{"compound": "Na4MgTe2Cl2", "space_group": "#139", "system": "uniaxially strained by -2.25% along [110], zero transverse strain", "method": "PBE", "remark": "doubtful", "mean electronic relative permittivity": 4.569}
{"compound": "B1 hafnium(III) nitride", "method": "LAK", "volume [Å³ per atom]": 11.7, "experimental value": "volume 11.53 Å³/atom (diffraction)"}
{"compound": "ordered Cd0.25Zn0.75Te", "space_group": "#156", "system": "+1.5% [0001] uniaxial strain", "method": "PBE", "energy relative to the unstrained cell [meV/atom]": 1.487, "uniaxial stress, positive in tension [GPa]": 1.077}
{"compound": "ordered ZnIn0.5Al1.5O4", "space_group": "#8", "system": "(100)-plane biaxial strain: -3%", "method": "PBE", "volume [Å³ per atom]": 10.4}
{"compound": "A15 Zr3Sn", "space_group": "#223", "method": "PBE", "lowest optical phonon at the zone centre (negative if imaginary) [cm⁻¹]": 88.75}
{"compound": "ordered W0.5Mo0.5Te2", "space_group": "#164", "system": "(0001)-plane biaxial strain: +1.6%", "method": "rev-vdW-DF2", "remark": "doubtful", "energy relative to the unstrained cell [meV/atom]": 5.852}
{"compound": "ordered In0.4Ga0.6P0.2As0.8", "space_group": "#160", "system": "under an applied pressure of 6 GPa", "method": "PBE+D3", "theoretical band gap [eV]": 0.40}
{"compound": "ordered Ge0.5Si2.5N4", "space_group": "#6", "method": "LDA", "hole mass (harmonic mean over directions) [m_e]": 1.066}
{"compound": "bismuth monoselenide", "space_group": "#225", "method": "GFN1-xTB (tight binding)", "volume [Å³ per atom]": 26.2, "experimental value": "volume 26.87 Å³/atom (diffraction)"}
{"compound": "TiWN", "space_group": "#129", "method": "r2SCAN", "volume [Å³ per atom]": 11.9}
{"compound": "Ti2CO", "space_group": "#187", "method": "WC", "density of states within about 0.2 eV of the Fermi level [states/eV per atom]": 0.440, "mean Fermi velocity [10⁵ m/s]": 2.675}
{"compound": "ordered Sn0.5Si0.5O2", "space_group": "#216", "method": "PBE", "theoretical band gap [eV]": 2.81}
{"compound": "Ag3Cu2NiSn2", "space_group": "Amm2", "system": "-2.25% biaxial strain in the (010) plane, other dimensions held", "method": "RPBE", "density of states within about 0.2 eV of the Fermi level [states/eV per atom]": 0.394}
{"compound": "CaLa2Cu2O6", "space_group": "#139", "method": "SevenNet-0 (machine-learned potential)", "formation energy [eV per atom]": -2.33}
{"compound": "LaNi2BiSi", "space_group": "#107", "system": "with the lattice vectors of LaNi2SnSi", "method": "r2SCAN", "theoretical band gap [eV]": 0.00}
{"compound": "AuTlSe2", "space_group": "#119", "system": "(001)-plane biaxial strain: +0.5%", "method": "r2SCAN", "density of states within about 0.2 eV of the Fermi level [states/eV per atom]": 0.743, "mean Fermi velocity [10⁵ m/s]": 3.922, "energy relative to the unstrained cell [meV/atom]": 0.138, "mean in-plane stress, positive in tension [GPa]": 0.120}
{"compound": "HfWTi2Si4", "space_group": "Pm", "method": "PBEsol", "volume [Å³ per atom]": 14.9}
{"compound": "BaAl2SnO6", "space_group": "#123", "method": "rSCAN", "density of states within about 0.2 eV of the Fermi level [states/eV per atom]": 0.162}
{"compound": "ScYAl2O6", "space_group": "P-3m1", "system": "-3% biaxial strain in the (0001) plane", "method": "PBEsol0", "theoretical band gap [eV]": 6.43}
{"compound": "Hf2Ti3SiCN3", "space_group": "Imm2", "method": "PBE", "density of states within about 0.2 eV of the Fermi level [states/eV per atom]": 0.430}
{"compound": "calcium trisulfide", "space_group": "#25", "system": "under an applied pressure of 0.5 GPa", "method": "PBE", "remark": "doubtful: the k-mesh, or the interpolation on it, may be too coarse", "volume [Å³ per atom]": 22.0}
{"compound": "ordered CdSe0.75S0.25", "space_group": "#221", "method": "PBEsol", "lattice constant a [Å]": 5.567, "density [g/cm³]": 6.917, "mean distance to the nearest neighbour [Å]": 2.783, "shortest distance from Cd to its first shell of neighbours [Å]": 2.783, "longest distance from Cd to its first shell of neighbours [Å]": 2.783}
{"compound": "Sb2WS6", "space_group": "Aea2", "method": "PET-OMAD-S (machine-learned potential)", "remark": "without LO-TO splitting", "highest zone-center phonon frequency [cm⁻¹]": 501}
{"compound": "WGeSiO6", "space_group": "#3", "method": "PBE", "theoretical smallest direct gap [eV]": 0.944}